{"compound": "monoclinic C₃Ti₅W", "space_group": "No. 8", "system": "applied [010]–[100] shear of +1.12%", "method": "PET-MAD-S 1.6 (machine-learned potential)", "energy relative to the unstrained cell [meV/atom]": 0.613, "shear stress [GPa]": 1.200}
{"compound": "orthorhombic GeSSeSn", "space_group": "No. 31", "method": "rev-vdW-DF2", "formation energy [eV per atom]": -0.42}
{"compound": "cubic caesium tin bromide", "space_group": "No. 221", "system": "(001) in-plane biaxial strain of +1.6%", "method": "GGA-PBEsol", "calculated smallest direct gap [eV]": 0.353}
{"compound": "monoclinic NaO₅PV", "space_group": "No. 15", "system": "ferromagnetic order", "method": "r2SCAN+rVV10", "largest spin moment on one atom [μB]": 1.024}
{"compound": "hexagonal close-packed elemental lithium", "system": "applied [112̄0]–[11̄00] shear of +1.8%", "method": "RPBE", "lowest optical phonon at the zone centre (negative if imaginary) [cm⁻¹]": 123.2}
{"compound": "chalcopyrite copper indium selenide", "space_group": "No. 122", "system": "+2.4% uniaxial deformation along [110]", "measured": "unstrained CuInSe2 (I-42d): volume = 24.29 Å³/atom (diffraction)", "method": "PBE+D4", "volume [Å³ per atom]": 24.7}
{"compound": "rhombohedral Ag₃Mg₂Zn", "space_group": "No. 166", "method": "GGA-PBE", "formation energy [eV per atom]": -0.15}
{"compound": "tetragonal GeP₂Sn", "space_group": "No. 122", "method": "AM05", "formation energy [eV per atom]": 0.16}
{"compound": "trigonal Hf₅N₆Nb", "space_group": "No. 164", "system": "(0001) in-plane biaxial strain of +1%", "method": "LDA", "volume [Å³ per atom]": 11.1}
{"compound": "trigonal Al₂GaN₃", "space_group": "No. 156", "method": "LDA", "electron effective mass [electron masses]": 0.33}
{"compound": "monoclinic NbO₅Ta", "space_group": "No. 6", "method": "GW (G0W0 from PBE)", "calculated smallest direct gap [eV]": 3.748}
{"compound": "Cu3Au-type Au₃Pd", "system": "+3% uniaxial deformation along [001]", "method": "GGA-PBEsol", "density [g/cm³]": 17.65, "mean distance to the nearest neighbour [Å]": 2.812, "shortest distance from Pd to its first shell of neighbours [Å]": 2.812, "longest distance from Pd to its first shell of neighbours [Å]": 2.873, "mean transverse strain [%]": -1.291}
{"compound": "trigonal Al₆As₂PSb₃", "space_group": "No. 156", "system": "(0001) in-plane biaxial strain of +2.25%", "method": "r²SCAN", "remark": "without LO-TO splitting", "highest zone-center phonon [cm⁻¹]": 428}
{"compound": "rhombohedral Al₂HfO₆Pb", "space_group": "No. 155", "method": "MACE-MPA-0+D3(BJ) (machine-learned potential)", "remark": "without LO-TO splitting", "highest zone-center phonon [cm⁻¹]": 772}
{"compound": "Ti3AlN4", "space_group": "C2/m", "method": "MACE-MPA-0 (machine-learned potential)", "remark": "without LO-TO splitting", "highest zone-center phonon [cm⁻¹]": 646}
{"compound": "L12 GaPt₃", "method": "AM05", "density of states within about 0.2 eV of the Fermi level [states/eV per atom]": 0.636, "mean Fermi velocity [10⁵ m/s]": 3.528}
{"compound": "orthorhombic As₂Cu₃I₂Ta", "space_group": "No. 44", "method": "GGA-PBEsol", "density [g/cm³]": 6.669, "mean distance to the nearest neighbour [Å]": 2.483, "lattice constant a [Å]": 6.872, "lattice constant b [Å]": 8.246, "lattice constant c [Å]": 13.62}
{"compound": "Pd2Ni3", "space_group": "C2/m", "system": "no spin", "method": "GGA-PBE", "remark": "doubtful", "lattice constant a [Å]": 8.806}
{"compound": "TaNbN2", "space_group": "C2/m", "system": "at 3 GPa", "method": "r²SCAN", "lattice constant a [Å]": 10.33, "lattice constant b [Å]": 3.087, "lattice constant c [Å]": 5.442, "density [g/cm³]": 11.69, "mean distance to the nearest neighbour [Å]": 2.136, "shortest distance from Ta to its first shell of neighbours [Å]": 2.063}
{"compound": "monoclinic Ge₄PbSiSn₂", "space_group": "No. 6", "method": "r2SCAN+rVV10", "density of states within about 0.2 eV of the Fermi level [states/eV per atom]": 0.058}
{"compound": "ZrTe₂ (zirconium(IV) telluride)", "system": "sheet, -0.5% uniaxial strain along the shortest lattice vector", "method": "CHGNet 0.3.0 (machine-learned potential)", "lowest optical phonon at the zone centre (negative if imaginary) [cm⁻¹]": 69.50}
{"compound": "orthorhombic Ni₂Pt", "space_group": "No. 63", "method": "LDA", "density [g/cm³]": 14.71, "mean distance to the nearest neighbour [Å]": 2.502, "lattice constant a [Å]": 3.553, "lattice constant b [Å]": 10.91, "lattice constant c [Å]": 3.642}
{"compound": "c-hafnium(IV) oxide", "method": "r²SCAN", "hole mass (harmonic mean over directions) [m_e]": 0.710}
{"compound": "orthorhombic HfSe₈Zr₃", "space_group": "No. 65", "method": "GGA-PBEsol", "volume [Å³ per atom]": 22.5}